Simulation summary

MnFePtCo in P4mm, +2.4% biaxial strain in the (100) plane, other dimensions held
functional: DFT (PBEsol)
remark: doubtful
mean density of states in a window of roughly ±0.4 eV centred on E_F: 0.923 states/eV per atom
maximum site-projected spin moment: 3.314 μB
strain energy: 18.72 meV per atom
average in-plane stress (tensile positive): 9.688 GPa

AlIn5N6 in Cm
functional: GFN1-xTB (tight binding)
cell volume per atom: 16 A^3/atom

rutile (titanium(IV) oxide), +1.5% biaxial strain in the (001) plane, other dimensions held
functional: GFN1-xTB (tight binding)
harmonic average of the effective mass of holes over crystal directions: 0.882 m_0
strain energy: 3.662 meV per atom
average in-plane stress (tensile positive): 4.020 GPa
experiment: unstrained TiO2 (anatase, I41/amd): hole mass = 0.8 m_e (298 K)

Pb3S2Se in P-3m1
functional: r2SCAN meta-GGA
cell volume per atom: 27 A^3/atom

MgCd2ZnO4 in Pm
functional: DFT (PBEsol)
remark: without LO-TO splitting
ω_max(Γ): 552 cm^-1

InGaO3 in R-3, +0.5% uniaxial strain along [1-100]
functional: DFT (PBEsol)
cell volume per atom: 11 A^3/atom
experiment: unstrained InGaO3 (P63/mmc): volume = 11.42 Å³/atom (diffraction)

TiSi2C3 in P3m1, -1.5% biaxial strain in the (0001) plane
functional: GLLB-SC
m_e*: 0.76 m_0

Fe2MnNi9 in Cmmm
functional: DFT-LDA
mean density of states in a window of roughly ±0.4 eV centred on E_F: 0.959 states/eV per atom
spin polarisation of the electronic states near the Fermi level: -23.72 %
maximum site-projected spin moment: 3.031 μB

PbCaZr2O6 in P4/mmm
functional: LAK
formation enthalpy: -3.1 eV/atom

FeCo3Ni in Cm
functional: PET-OMat-S (machine-learned potential)
G_VRH: 76.41 GPa
aggregate Young's modulus Y (VRH): 199.4 GPa
polycrystalline Poisson's ratio ν (Hill average): 0.305
polycrystalline longitudinal sound velocity: 5.565 km/s
shear sound speed (polycrystalline): 2.949 km/s
elastic Debye temperature θ_D: 441.1 K

WMoB4 in R-3m, -1.5% biaxial strain in the (10-10) plane
functional: PET-OMAD-S (machine-learned potential)
strain energy: 9.013 meV per atom
average in-plane stress (tensile positive): -10.70 GPa

Na3In3P2 in Pmmm, on the lattice of Na3Li3P2
functional: DFT (PBEsol)
mean density of states in a window of roughly ±0.2 eV centred on E_F: 0.461 states/eV per atom

IrCu3 in Cmmm
functional: MACE-MPA-0 (machine-learned potential)
cell volume per atom: 13 A^3/atom

Ga5AlN6 in Cm
functional: HSE06@PBE
theoretical lowest direct bandgap: 3.573 eV

Pt3Ge3BC in Amm2
functional: DFT (PBE)
cell volume per atom: 19 A^3/atom

orthorhombic barium diiodide in Pnma
functional: PBE+D3(BJ)
remark: without LO-TO splitting
ω_max(Γ): 109 cm^-1

CuH2N in I-4, at 2 GPa
functional: revTPSS
theoretical lowest direct bandgap: 1.032 eV

Ti4Co7Ge6 in Im-3m
functional: RPBE
cell volume per atom: 14 A^3/atom

AuCuSb2 in P-3m1
functional: revPBE+D3(BJ)
formation enthalpy: 0.0 eV/atom

Bi3InGa2N6 in P3m1
functional: PET-OMAD-S (machine-learned potential)
formation enthalpy: 0.3 eV/atom

DyNi10Si2 in P4/nmm
functional: DFT (PBE)
formation enthalpy: -0.4 eV/atom

WTeSe, sheet, +1.5% biaxial strain in its plane
functional: DFT (PBEsol)
theoretical lowest direct bandgap: 1.275 eV

L12 lanthanum tristannide, +2.25% uniaxial strain along [001], other dimensions held
functional: r2SCAN meta-GGA
remark: without LO-TO splitting
ω_max(Γ): 136 cm^-1

NaCl-type stannous sulfide
functional: DFT-LDA
remark: doubtful: it includes the strain energy of another functional's geometry
ΔE (vs. Pnma phase): 32.43 meV per atom